[PBEsol+D3(BJ)] L10 CuAu in P4/mmm, tetragonal, +1% (001) biaxial strain: volume = 13.7 Å³/atom [experiment: unstrained CuAu (P4/mmm): volume = 14.39 Å³/atom (diffraction)]
[vdW-DF] rhombohedral HgBr₂ in R-3m, rhombohedral: volume = 31.2 Å³/atom [experiment: HgBr2 (Cmc21): volume = 32.73 Å³/atom (diffraction)]
[PBEsol] hcp Re: volume = 14.6 Å³/atom [experiment: volume = 14.71 Å³/atom (diffraction)]
[PBEsol] antifluorite K₂Se, at 4 GPa: volume = 31.1 Å³/atom [experiment: K2Se (Fm-3m) at ambient pressure: volume = 37.69 Å³/atom (diffraction)]
[PBEsol] rock-salt HfC: volume = 12.2 Å³/atom
[LDA] LaOs2Si2 in I4/mmm: volume = 17.2 Å³/atom
[PET-OMat-S (machine-learned potential)] B2 MoW: volume = 16.0 Å³/atom
[PBE] V in Im-3m: volume = 13.5 Å³/atom [experiment: volume = 13.83 Å³/atom (diffraction)]
[PBEsol] B1 MgO, -1% (111) biaxial strain: volume = 9.2 Å³/atom [experiment: unstrained MgO (Fm-3m): volume = 9.35 Å³/atom (300 K, diffraction)]
[PBE] hexagonal SnAgCu₂ in P-6m2, hexagonal: volume = 18.3 Å³/atom
[PBEsol] hexagonal RuZr₂B in P6₃/mmc, hexagonal: volume = 16.0 Å³/atom
[vdW-DF] alpha-Al, uniaxially strained by -2% along [001]: volume = 17.0 Å³/atom [experiment: unstrained Al (Fm-3m): volume = 16.41 Å³/atom (diffraction)]